Calculations on monoclinic Sc2In2P3F3 [C2, #5] (+3% axial strain in the [010] direction) with HSE yield a volume of 20.6 Å³/atom.
Measurements on C24H12 (P21/c) at ambient pressure find a volume of 9.92 Å³/atom (diffraction). Calculations on C24H12 [P21/c] (at 1 GPa) with HSE06+D3(BJ) yield a volume of 8.9 Å³/atom.
Calculations on tetragonal Mn4NbGa3 [I4/mmm, #139] with PET-OMat-S (machine-learned potential) yield a volume of 13.4 Å³/atom.
Calculations on monoclinic K2Cd2STeSe [Cm, #8] (under biaxial strain of +0.75% in the (001) plane) with r²SCAN yield a volume of 32.0 Å³/atom.
Calculations on LuCuBi2 [P4/nmm] with HSE yield a volume of 24.1 Å³/atom.
Calculations on MgHg3S4 [R3m] (+1.6% biaxial strain in the (0001) plane) with GGA-PBEsol yield a volume of 25.1 Å³/atom.
With GGA-PBEsol, we obtain for CoNi2O4 spinel [Fd-3m, #227] (remark: doubtful) a volume of 9.3 Å³/atom.
Calculations on tetragonal W2CoPtNi2 [P4mm, #99] with DFT-LDA yield a volume of 12.6 Å³/atom.
Calculations on orthorhombic Sr2AuZn3 [Imm2, #44] with GGA-PBEsol yield a volume of 24.1 Å³/atom.
With PET-OMat-S (machine-learned potential), we obtain for tetragonal Mn2Co4GeSb [P4/mmm, #123] a volume of 12.7 Å³/atom.
With r2SCAN-L, we obtain for orthorhombic Pd4Ag2Au [Immm, #71] a volume of 16.3 Å³/atom.
Calculations on cubic Li4HF3 [Pm-3m, #221] (-0.75% axial strain in the [111] direction) with HSE yield a volume of 8.0 Å³/atom.